Calculated properties

| compound | space group | system | functional | remark | result | expt. |
|---|---|---|---|---|---|---|
| NbTa | Pm-3m, #221 | (110) surface plane, 9.3 Å film | WC | doubtful: it includes the strain energy of another functional's geometry | surface energy per unit area 2.40 J m⁻² | - |
| indium monotelluride | P6_3/mmc, #194 | two-dimensional (2D) nanosheet, 1 layer | HSE06@PBE | - | calculated minimum direct energy gap 2.264 eV | InTe (P63/mmc): band gap = 2.1 eV (film, 1 layer, scanning tunnelling spectroscopy) |
| lithium antimonide | Fm-3m, #225 | (110) surface plane, 6.9 Å film | DFT (PBEsol) | - | average nearest-neighbor distance ⟨dNN⟩ 2.692 Å; film thickness measured between the outermost atomic centers 4.713 Å; shortest nearest-neighbor distance 2.632 Å | - |
| phenacite-type germanium nitride | - | neutral N vacancy (V_{N}) (site 2 of 2), 28-atom cell | DFT (PBEsol) | doubtful | total magnetization of the cell 0.485 Bohr magnetons; largest single-site spin moment (m_max) 0.040 Bohr magnetons | - |
| Nb2LiNaO6 | R3, #146 | - | r2SCAN meta-GGA | - | cell volume per atom 11.4 A^3/atom | - |
| CrLiPBr | P3m1, #156 | Br-site Se (Se_{Br}), 1 in 9 | DFT (PBE) | - | total magnetization of the cell 26 Bohr magnetons; largest single-site spin moment (m_max) 3.390 Bohr magnetons | - |
| BiCuSeO | P4/nmm | (100) surface, 3.9 Å film | DFT-LDA | - | calculated minimum direct energy gap 0.526 eV | - |
| SnHfO4 | Cmmm, #65 | (100) surface plane, 13.4 Å film | DFT (PBEsol) | - | electron affinity χ 6.01 eV | - |
| monoclinic Cr3Te4 | - | (110) surface plane, 11.2 Å film | DFT (PBEsol) | - | surface energy per unit area 0.64 J m⁻² | - |
| chalcopyrite CdGeAs2 | I-42d | B substituting for Ge, 1 in 8 | DFT (PBE) | - | calculated HOMO-LUMO gap 0.000 eV | - |
| Hf2CSn MAX phase | - | C-site B (B_{C}), 1 in 8 | r2SCAN meta-GGA | doubtful | mean density of states in a window of roughly ±0.4 eV centred on EF 0.304 states/eV per atom | - |
| B2 CuPd | - | Cu-site Ag (Ag_{Cu}), 1 in 16 | DFT (PBE) | - | mean density of states in a window of roughly ±0.4 eV centred on EF 0.628 states/eV per atom | - |
| PdLi | P-6m2, #187 | neutral Pd vacancy (V_{Pd}), 36-atom cell, Li-rich | DFT (PBE) | doubtful: it includes the strain energy of another functional's geometry | E_form 0.85 eV | - |
| Al2GaP3 | P1, #1 | Al-site In (In_{Al}) (site 2 of 4), 1 in 8 | HSE06@PBE | - | calculated largest spacing between adjacent energy levels near the Fermi level 2.393 eV; calculated HOMO-LUMO gap 2.393 eV | - |
| Mo3TiS4Te4 | P3m1, #156 | neutral antisite Te on the S sublattice (Te_{S}) (site 1 of 4), 36-atom cell | PBE+D3(BJ) | - | mean radial displacement of the defect's first coordination shell (positive outward) 0.120 Å; maximum displacement of a host atom from its unrelaxed position 0.128 Å | - |
| full-Heusler Ni2MnSb | - | (110) surface plane, 8.3 Å film | DFT-LDA | - | WF 4.69 eV | - |
| δ-tungsten mononitride | - | - | DFT (PBEsol) | - | mean density of states in a window of roughly ±0.4 eV centred on EF 0.506 states/eV per atom | - |
| AlGa2As3 | P3m1, #156 | (11-20) surface plane, 8.1 Å film | PBE+D3(BJ) | - | electron affinity χ 3.99 eV | - |
| arsenopyrite iron arsenic sulfide | - | (001) surface plane, 5.3 Å film | DFT (PBEsol) | doubtful | surface energy per unit area 1.22 J m⁻² | - |
| SnCdGe2O7 | C2, #5 | - | MACE-MPA-0 (machine-learned potential) | - | E_form -1.72 eV/atom | - |
| titanium disulfide | P-3m1, #164 | two-dimensional (2D) nanosheet, 5 layers | PBE+D3(BJ) | - | energy of cleavage 0.57 J m⁻² | - |
| NbW3S2Se6 | P3m1 | - | r2SCAN+D3(BJ) | - | mean density of states in a window of roughly ±0.4 eV centred on EF 0.217 states/eV per atom | - |
| Ru5NbTi4 | P4/m, #83 | (101) surface plane, 11.2 Å film | r2SCAN+rVV10 | - | WF 3.84 eV | - |
| Al4Ga2PAs2Sb3 | Pm | - | TPSS | doubtful: it includes the strain energy of another functional's geometry | E_form -0.26 eV/atom | - |
| NiPtHf2Ge2 | P-4m2, #115 | Ni-site Ag (Ag_{Ni}), 1 in 4 | DFT (PBE) | doubtful | total magnetization of the cell 0.155 Bohr magnetons; largest single-site spin moment (m_max) 0.016 Bohr magnetons | - |
| AlInK2 | I-4m2, #119 | - | DFT (PBEsol) | - | cell volume per atom 28.7 A^3/atom | - |
| PtBa2H6 | Cmce, #64 | (110) surface plane, 10.9 Å film | AM05 | - | surface energy per unit area 0.53 J m⁻² | - |
| ZrO2 | Pca21 | - | r2SCAN meta-GGA | - | unit cell dimension a 5.285 Å; unit cell dimension b 5.072 Å; c lattice constant 5.098 Å | a = 5.26, b = 5.068, c = 5.077 Å (diffraction, on the paper's own axes) |
| GaCuSiO4 | Cc, #9 | Cu-site Mn (Mn_{Cu}), 1 in 6 | r2SCAN+rVV10 | - | energy of substitution -1.72 eV | - |
| Al5P3As2 | R3m, #160 | As-site Sn (Sn_{As}) (site 1 of 2), 1 in 6 | MACE-MPA-0 (machine-learned potential) | - | energy of substitution 1.94 eV | - |
| SnZrS4 | P3m1, #156 | S-site As (As_{S}) (site 4 of 4), 1 in 16 | PBE+D3(BJ) | doubtful: the moment doesn't fit the electron count, so bands are partly filled on this k-mesh | total magnetization of the cell 0.778 Bohr magnetons; largest single-site spin moment (m_max) 0.194 Bohr magnetons | - |
| C40 TaSi2 | P6422 | (0001) surface, 4.4 Å film | DFT-LDA | - | mean density of states in a window of roughly ±0.2 eV centred on EF 0.623 states/eV per atom | - |